| crystal | space group | case | theory | remark | result | experiment |
|---|---|---|---|---|---|---|
| rutile-type ZrO2 | P42/mnm | +2.4% biaxial strain in the (100) plane | GGA-PBE | - | volume 13.3 Å3/atom | unstrained ZrO2 (P21/c): volume 11.74 Å³/atom (diffraction) |
| rock-salt lithium bromide | - | at 0.5 GPa | r²SCAN | doubtful | mh* (harmonic average over directions) 0.904 mₑ | - |
| Cd5Pd5Sr2 | P-6m2 | +2.4% biaxial strain in the (0001) plane | GGA-PBEsol | - | density of electronic states g(E) within roughly 0.4 eV on either side of the Fermi level 0.420 states/eV per atom; half-trace of the in-plane stress tensor (compression negative) 2.601 GPa | - |
| Al4In4NP7 | Cm | - | SevenNet-0 (machine-learned potential) | - | incompressibility 71 GPa | - |
| antifluorite Li2Te | Fm-3m | - | PBE+D4 | - | C44 22.49 GPa; ν (Hill average) 0.218; longitudinal wave speed cL in a polycrystal 3.914 km s⁻¹; speed of sound (shear waves, polycrystal) 2.351 km s⁻¹; Debye temperature from elastic constants 275.7 K | - |
| Pt2SSe3 | P2/m | -1.5% uniaxial strain along [010] | PBE+D3(BJ) | - | length of lattice vector a 6.478 Å; unit-cell edge length b 3.664 Å; lattice parameter c 9.667 Å; crystal density 9.540 g/cc; ⟨dNN⟩ 2.462 Å; minimum first-shell distance around S 2.416 Å | - |
| tetragonal potassium hexachlorostannate(IV) | - | - | DFT-LDA | - | me* 0.54 mₑ | - |
| NbTaO5 | Pm | +2% uniaxial strain along [100], other dimensions held | GW (G₀W₀@PBE) | - | computed lowest direct bandgap 3.883 eV | - |
| WTeSe | - | atomically thin sheet, +1.5% biaxial strain in its plane | PET-OMat-S (machine-learned potential) | - | lowest Γ-point phonon frequency excluding acoustic modes (imaginary reported as negative) 75.45 1/cm | - |
| Li2GeMoO6 | R-3 | at 2 GPa | r²SCAN | - | length of lattice vector a 4.990 Å; lattice parameter c 13.04 Å; crystal density 4.935 g/cc; ⟨dNN⟩ 1.897 Å; minimum first-shell distance around Mo 1.908 Å; longest Mo bond length in the first coordination shell 1.908 Å | - |
| ZrMoN2 | P-6m2 | - | WC | - | density of electronic states g(E) within roughly 0.2 eV on either side of the Fermi level 0.418 states/eV per atom; Fermi velocity averaged over the Fermi surface 4.701 10⁵ m/s; Voigt–Reuss–Hill shear modulus 69.29 GPa; Hill-averaged Young's modulus 190.2 GPa; C11 333.5 GPa; C12 267.9 GPa | - |
| Mo2SSeTe2 | Cm | +6.75% shear strain between [100] and [010] | DFT-LDA | - | me* 0.77 mₑ | - |
| GaInP2 | Pmn21 | +4.5% shear strain between [001] and [100] | GGA-PBEsol | - | computed lowest direct bandgap 0.895 eV | unstrained GaInP2 (alloy, F-43m): band gap 1.9 eV (295 K) |
| Zn2SeTe | R3m | - | PET-OMat-S+D3(BJ) (machine-learned potential) | - | incompressibility 53 GPa | - |
| Nb3CN2 | C2/m | - | GGA-PBE | - | incompressibility 297 GPa | - |
| RuRe | P3m1 | - | WC | - | density of electronic states g(E) within roughly 0.2 eV on either side of the Fermi level 0.755 states/eV per atom | - |